formula; symmetry; case; experiment; theory; remark; result
Zr2AgZn6; P6/mmm; -; -; DFT (r2SCAN); -; "ρ_ph(300 K) in the ab plane 107.6 μΩ cm; ρ_c (phonon-limited, 300 K) 34.14 μΩ cm; λ_ep 0.796; electron MFP at 300 K 2.569 nm"
Cu2O; Pn-3m; +1.5% biaxial strain in the (111) plane; -; PET-MAD-S 1.6 (machine-learned potential); -; "energy relative to the unstrained structure 0.937 meV per atom; average in-plane stress (σ_xx + σ_yy)/2 (tensile > 0) 0.761 GPa"
hexagonal magnesium boronitride; -; -1.5% biaxial strain in the (0001) plane; unstrained Mg3BN3 (P63/mmc): volume 12.46 Å³/atom (diffraction); hybrid DFT (HSE06); -; average volume per atom 12 Å^3/atom
rhombohedral ordered Cs0.5K0.5H; R3m, rhombohedral; -; -; DFT-PBEsol; -; conduction-band effective mass 0.44 m_0
rhombohedral ordered InSbS1.5Te1.5; R-3m, rhombohedral; -; -; r2SCAN+D3(BJ); -; formation enthalpy -0.4 eV/atom
tetragonal ordered KNa0.5Li0.5S; P-4m2, tetragonal; -; -; DFT-PBEsol; without LO-TO splitting; maximum zone-center phonon frequency (no LO-TO splitting) 312 cm-1
MnPd5P; P4/mmm; -; -; AM05; doubtful: it includes the strain energy of another functional's geometry; formation enthalpy -0.4 eV/atom
tetragonal AsCa2LiO; P4/mmm, tetragonal; -; -; DFT (r2SCAN); -; average volume per atom 18 Å^3/atom
HfAgSn; P63mc; -; -; DFT-PBEsol; -; "mean density of states in a window of roughly ±0.2 eV centred on E_F 0.331 states/eV per atom; Voigt–Reuss–Hill shear modulus 47.79 GPa; aggregate Young's modulus Y (VRH) 125.8 GPa; C11 190.2 GPa; C12 101.5 GPa; C13 78.11 GPa"
Hg2Zn; P-3m1; -; -; DFT (r2SCAN); doubtful: it relaxed to a cell whose proportions differ from the given one's by over 8%; "mean density of states in a window of roughly ±0.2 eV centred on E_F 0.290 states/eV per atom; average electron speed at the Fermi level 12.64 10⁵ m/s; Voigt–Reuss–Hill shear modulus 4.92 GPa; aggregate Young's modulus Y (VRH) 14.14 GPa; VRH Poisson's ratio 0.438"
monoclinic AgAuGa2Se4; P2/m, monoclinic; -; -; MACE-MPA-0+D3(BJ) (machine-learned potential); -; bulk modulus 15 GPa
rhombohedral AcBrGeMg; R-3m, rhombohedral; -; -; rVV10; without LO-TO splitting; maximum zone-center phonon frequency (no LO-TO splitting) 257 cm-1